Computed values

Ca₃FeCu₂O₆ [No. 12] / DFT-HSE06 / energy of formation -1.9 eV per atom
niobium diboride [No. 141] / DFT-r2SCAN / energy of formation -0.7 eV per atom [lab value: NbB2 (P6/mmm): formation enthalpy -198 kJ/mol (298 K, calorimetry)]